DFT results

GeTe in P63/mmc | DFT (r2SCAN) | volume: 27.2 Å3/atom [measured: GeTe (Fm-3m): volume 27.16 Å³/atom (diffraction)]
CrHV in No. 8 | DFT (PBE) | volume: 9.0 Å3/atom
CuZr in Pm-3m | DFT (r2SCAN) | volume: 17.4 Å3/atom
TaCoCuAl in Pmm2 | optB86b-vdW | volume: 13.6 Å3/atom
ordered SnS$_{1.5}$Se$_{0.5}$ in No. 8, -0.75% equibiaxial strain in (100) | r²SCAN+D3(BJ) | volume: 23.7 Å3/atom
ordered Ge$_{0.75}$Si$_{0.25}$O$_{2}$ in No. 10, under uniaxial strain of -0.8% in the [001] direction | PET-OMat-S (machine-learned potential) | volume: 9.3 Å3/atom
Al$_{3}$O$_{6}$Sc in No. 146 | MACE-MPA-0+D3(BJ) (machine-learned potential) | volume: 9.3 Å3/atom
ordered Hf$_{0.5}$Ti$_{0.5}$O$_{2}$ in No. 115, P = 3 GPa | DFT (r2SCAN) | volume: 10.2 Å3/atom
CoFeMnNi in No. 47, under uniaxial strain of -1% in the [100] direction | PET-OMat-S (machine-learned potential) | volume: 10.8 Å3/atom
CaBe2Ge2-type As$_{2}$Pt$_{2}$Sr, under uniaxial strain of -0.75% in the [100] direction | PET-MAD-S 1.6 (machine-learned potential) | volume: 20.0 Å3/atom
PbFCl-type CaClF, P = 2.5 GPa | DFT (PBE) | volume: 17.1 Å3/atom [measured: CaClF (P4/nmm) at ambient pressure: volume 17.23 Å³/atom (diffraction)]
Au$_{6}$Cs$_{4}$S$_{5}$ in No. 157, under uniaxial strain of +1.5% in the [0001] direction | DFT (r2SCAN) | volume: 33.6 Å3/atom [measured: unstrained Au6Cs4S5 (P31m): volume 32.04 Å³/atom (diffraction)]